Calculated properties

1. Pb2ZnS2Se (space group Cmc21), on the lattice of Cd2ZnS2Se: r²SCANh theoretical lowest direct bandgap 1.628 eV
2. YSn2 (space group Cmcm): r2SCAN cell length a 4.405 angstrom, cell length b 16.61 angstrom, unit cell dimension c 4.326 angstrom, ρ 6.849 g/cc, mean NN distance 3.069 angstrom, distance from yttrium to the closest atom in its first coordination shell 3.156 angstrom; vs experiment: a = 4.398, b = 16.32, c = 4.304 Å (on the paper's own axes)
3. quaternary Heusler CrFeCoGe (space group F-43m), +1.6% biaxial strain in the (001) plane: r²SCAN+rVV10 magnetic moment per atom 0.75 μB/atom; vs experiment: unstrained CrFeCoGe (F-43m): saturation moment per atom 0.75 μB (polycrystal, 5 K, M(H) in a PPMS)
4. tetragonal Ti4CuNi2Pt (space group P4mm): vdW-DF-cx (remark: doubtful: it includes the strain energy of another functional's geometry) ΔHf -0.41 eV per atom
5. monoclinic Pt4Zr4SiGe3 (space group Pm): vdW-DF2 electronic DOS in a window of about ±0.4 eV centered on the Fermi energy 0.300 states/eV per atom
6. cubic Sr2GePtO6 (space group Fm-3m): HSE06 (remark: doubtful: it includes the strain energy of another functional's geometry) ΔHf -1.87 eV per atom
7. tetragonal GaIn4P5 (space group I-4): PET-OMat-S (machine-learned potential) Voigt–Reuss–Hill shear modulus 34.10 GPa, VRH Young's modulus 86.32 GPa, single-crystal elastic constant C11 99.43 GPa, single-crystal elastic constant C12 38.58 GPa, single-crystal elastic constant C13 46.43 GPa, single-crystal elastic constant C33 91.43 GPa
8. rhombohedral SnCr2C (space group R3m): PBEsol polycrystalline P-wave velocity 5.364 km s⁻¹, polycrystalline shear wave velocity 2.725 km s⁻¹, elastic Debye temperature θD 391.8 K
9. trigonal CoFe2La6Ba3 (space group P-31m): PBEsol ΔHf 0.08 eV per atom
10. tetragonal InPu2Si (space group P4/mmm): PET-OMat-S (machine-learned potential) (remark: not the ground state) compression modulus 60 GPa
11. tetragonal Ba5Se4Te (space group I4/m): AM05 theoretical energy band gap 1.79 eV
12. rhombohedral CdPbSTe (space group R3m), at 1.5 gigapascals: M06-2X theoretical lowest direct bandgap 3.478 eV
13. tetragonal CHN, at 4 gigapascals: optB86b-vdW (remark: doubtful) harmonic mean of the directional hole effective masses 1.902 m₀
14. CuPt-ordered Ga2PAs (space group R3m), at 0.5 gigapascals: GFN1-xTB (tight binding) (remark: without LO-TO splitting) top zone-centre optical mode 307 cm-1
15. tetragonal SnHf2GeO8 (space group I-4m2), under +2.25% shear between [110] and [001]: r2SCAN mean NN distance 1.882 angstrom, distance from germanium to the closest atom in its first coordination shell 1.754 angstrom, maximum distance from Ge to its first-shell neighbors 1.764 angstrom
16. trigonal PtNaO6I (space group P312): PBEsol average volume per atom 13.3 Å3/atom
17. tetragonal USbBi (space group P4/nmm), biaxial ε∥ = +2.4%, (001) plane: HISS magnetic moment per atom 0.00 μB/atom
18. Ga8As3Sb5 (space group P3m1): PET-OMAD-S (machine-learned potential) ΔHf -0.16 eV per atom
19. triclinic Si10H16O5 (space group P1), at 2 gigapascals: HSE06+D3 theoretical energy band gap 4.09 eV
20. NbMo (space group Pm-3m): PET-OMAD-S (machine-learned potential) average volume per atom 16.3 Å3/atom
21. Mg2AgF5 (space group Cmcm): LDA theoretical energy band gap 1.86 eV
22. hexagonal Al2CdB6 (space group P6/mmm): SG4 electronic DOS in a window of about ±0.2 eV centered on the Fermi energy 0.103 states/eV per atom
23. GeSnC (space group P2/c): HISS theoretical energy band gap 0.00 eV
24. N (space group C2/c): rev-vdW-DF2 theoretical lowest direct bandgap 7.221 eV; vs experiment: N2 (Pa-3): optical gap 8.5 eV (film, 6 K, VUV absorption)
25. Fe5CoZn2 (space group Pbam): r2SCAN magnetic moment per atom 1.84 μB/atom
26. trigonal Al3GaB2N6 (space group P3m1), at 2.5 gigapascals: PBEsol average volume per atom 9.0 Å3/atom
27. tetragonal Mn2CaP2 (space group I4/mmm), biaxial ε∥ = +1%, (001) plane: PBEsol cell length a 3.850 angstrom, unit cell dimension c 9.777 angstrom, ρ 4.857 g/cc, mean NN distance 2.389 angstrom, distance from calcium to the closest atom in its first coordination shell 3.024 angstrom, maximum distance from Ca to its first-shell neighbors 3.111 angstrom
28. monoclinic WNb12O33 (space group C2), biaxial ε∥ = -0.5%, (100) plane: HSE06 theoretical energy band gap 3.54 eV
29. triclinic InAgTeSe (space group P1), ordering with P1 symmetry, 58% of pairs unlike: r2SCAN ΔHf -0.44 eV per atom
30. tetragonal In2BP2As (space group I-4m2): PBEsol (remark: without LO-TO splitting) top zone-centre optical mode 577 cm-1
31. TaNi3AlGa (space group Pmm2): r2SCAN average volume per atom 12.5 Å3/atom
32. rhombohedral GaAu6 (space group R-3), at 5 gigapascals: PBEsol electronic DOS in a window of about ±0.2 eV centered on the Fermi energy 0.327 states/eV per atom